- HAlSeO5 in C2/c, monoclinic: DSH theoretical smallest direct gap 7.904 eV
- NaSrSb in P63/mmc, +1% uniaxial strain along [1-100]: HSE06 theoretical smallest direct gap 0.262 eV, energy relative to the unstrained cell 0.080 meV/atom, uniaxial stress, positive in tension 0.116 GPa
- Ruddlesden-Popper Ba2SnO4 in I4/mmm, tetragonal, +1% uniaxial strain along [110]: HSE06 theoretical smallest direct gap 4.748 eV, median energy of the optical transitions 10.48 eV, energy relative to the unstrained cell 0.683 meV/atom, uniaxial stress, positive in tension 1.519 GPa
- PbHfO3 in P63/mmc: GGA-PBEsol theoretical smallest direct gap 2.947 eV [experiment: PbHfO3 (perovskite, Pbam): band gap = 3.4 eV (optical measurement)]